Calculated properties

1. ordered Ta0.5Nb0.5 [#65], shear strain of +0.75% between the [010] and [001] directions: PBEsol DOS near EF (about ±0.2 eV) 1.381 states/eV per atom, Fermi-surface average of vF 5.444 10⁵ m/s, E_strained − E_unstrained 0.157 meV/atom, σ_shear 0.430 GPa
2. delta′-niobium(III) nitride: optB88-vdW DOS near EF (about ±0.2 eV) 0.202 states/eV per atom, Fermi-surface average of vF 4.474 10⁵ m/s
3. Pb3SSe2 [#164]: r2SCAN+rVV10 DOS near EF (about ±0.2 eV) 0.216 states/eV per atom
4. YPbPSe [#123], using the YPbPS cell parameters: LDA (remark: doubtful) DOS near EF (about ±0.2 eV) 0.055 states/eV per atom
5. rock-salt vanadium(IV) carbide [#225]: PBEsol DOS near EF (about ±0.2 eV) 0.551 states/eV per atom, Fermi-surface average of vF 4.759 10⁵ m/s
6. rock-salt TiN [Fm-3m], -0.5% uniaxial strain along [001]: PBE DOS near EF (about ±0.2 eV) 0.395 states/eV per atom, Fermi-surface average of vF 7.417 10⁵ m/s
7. CsBaSb4 [Pm]: PBE DOS near EF (about ±0.2 eV) 0.299 states/eV per atom
8. L12 FeNi3 [#221]: r2SCAN DOS near EF (about ±0.2 eV) 0.599 states/eV per atom, Fermi-surface average of vF 3.807 10⁵ m/s, spin polarization near the Fermi level -56.47 %, highest spin moment of any atom 3.168 Bohr magnetons; vs experiment: ordered moment 2.97 μB (for Fe, neutron diffraction)